Simulation summary

[r2SCAN+SOC] TiNb2CN2 in P-3m1: ΔE_f = -1.26 eV atom⁻¹
[DFT-r2SCAN] FeTi4 in I4/m, at a pressure of 3 GPa: softest optical mode frequency at q = 0 (negative if unstable) = 87.02 1/cm
[SG4] B2 GaCo in Pm-3m, -1% [001] uniaxial strain (remark: without LO-TO splitting): top zone-centre optical mode = 250 1/cm
[GFN1-xTB (tight binding)] 3R-MoSSe, at a pressure of 6 GPa (remark: doubtful: it relaxed to a cell whose proportions differ from the given one's by over 8%; without LO-TO splitting): top zone-centre optical mode = 376 1/cm; vs expt.: MoSSe (Janus 2H-type monolayer, P3m1): highest zone-centre phonon = 444 cm⁻¹ (monolayer, 10 K, Raman)
[DFT-PBEsol] Zr4SiGe in I422: calculated E_gap = 0.00 eV
[r2SCAN+D4] Ba2SeH2 in P-3m1: ΔE_f = -1.32 eV atom⁻¹
[vdW-DF3-opt2] ZnSe in I4/m: ΔE_f = -0.51 eV atom⁻¹; vs expt.: ZnSe (zincblende, F-43m): formation enthalpy = -163.2 kJ/mol (300 K)
[PET-OMat-S (machine-learned potential)] Sc3IrGa5 in P-62m (remark: without LO-TO splitting): top zone-centre optical mode = 231 1/cm
[WC] ZnInTi2 in P4/mmm: average DOS within approximately ±0.2 eV of the Fermi level = 1.063 states/eV per atom, mean magnitude of the group velocity on the Fermi surface = 2.393 10⁵ m/s
[OFR2] ordered Mg0.5Cd0.25Zn0.25Se in Amm2: ΔE_f = -0.99 eV atom⁻¹
[MACE-MPA-0 (machine-learned potential)] Nb3Hf2TiC3 in R3: softest optical mode frequency at q = 0 (negative if unstable) = 104.6 1/cm
[PET-OMAD-S (machine-learned potential)] Rh5Sn in Cmmm: ΔE_f = -0.18 eV atom⁻¹